Crystal; Space group; System; Functional; Remark; Result; experiment
TiNb2V; F-43m; -; HSE12s; -; volume 16.4 Å³/atom; -
Ga3Al2P2Sb3; R3m; -; DFT-r2SCAN; -; "lowest optical phonon at the zone centre (negative if imaginary) 38.69 cm⁻¹; mean lattice thermal conductivity at 300 K 18.45 W/(m K); lattice thermal conductivity across the c axis at 300 K 21.97 W/(m K); mean lattice thermal conductivity at 300 K with a single isotope of each element 18.82 W/(m K)"; -
Li2ZrF6; P-31m; -; B1WC; -; theoretical band gap 8.81 eV; -
BiO2; C2/c; uniaxially strained by -0.8% along [100]; DFT-HSE06; doubtful: this method may have relaxed the cell to another structure than the given one; theoretical band gap 2.56 eV; unstrained BiO2 (C2/c): optical gap = 2.0 eV (at an unstated temperature)
cubic BaZrO3; Pm-3m; -; SevenNet-0 (machine-learned potential); -; volume 15.4 Å³/atom; volume = 14.73 Å³/atom (diffraction)
In2Ga2P3Bi; Cmm2; -; DFT-HSE06; -; theoretical band gap 0.25 eV; -
body-centered tetragonal In; -; ε_biax = -1.5% in the (100) plane; OFR2; -; volume 25.3 Å³/atom; unstrained In (I4/mmm): volume = 26.02 Å³/atom (diffraction)
Cd3HgZn2Se6; P3m1; -; Stillinger-Weber (force field); -; lowest optical phonon at the zone centre (negative if imaginary) 27.27 cm⁻¹; -
TiAu4; I4/m; under biaxial strain of +2.4% in the (110) plane, other dimensions fixed; EAM (force field); -; "energy relative to the unstrained cell 18.09 meV/atom; mean in-plane stress, positive in tension 6.493 GPa"; -
LiTlS; P3m1; +2.25% shear deformation between [0001] and [1-100]; DFT-HSE06; -; theoretical smallest direct gap 2.596 eV; -
Ti2CuAl; Pmmm; -; HSE12; -; "density of states within about 0.2 eV of the Fermi level 0.548 states/eV per atom; mean Fermi velocity 4.731 10⁵ m/s"; -
B5N3Sb2; Imm2; -; DFT-PBEsol; -; "density of states within about 0.2 eV of the Fermi level 0.151 states/eV per atom; shear modulus (Hill average) 59.64 GPa; Young's modulus (Hill average) 145.1 GPa; Poisson's ratio (Hill average) 0.216; longitudinal speed of sound in a polycrystal 5.578 km/s; transverse speed of sound in a polycrystal 3.357 km/s"; -
Cs2Na2TiTe4; C222; -; DFT-HSE06; -; theoretical band gap 2.17 eV; -
CoNi2RhAl4; Pmmm; -; DFT-r2SCAN; -; density of states within about 0.2 eV of the Fermi level 0.484 states/eV per atom; -
CsCuSe; Cmcm; -; MACE-MPA-0+D3(BJ) (machine-learned potential); -; lowest optical phonon at the zone centre (negative if imaginary) 23.18 cm⁻¹; -
Bi3SbS4F4; Pm; -; HSE06+D3(BJ); doubtful: the cell and its end members may not have kept one structure; energy of mixing from BiSF and SbSF in the Pnma structure 1.446 meV/atom; -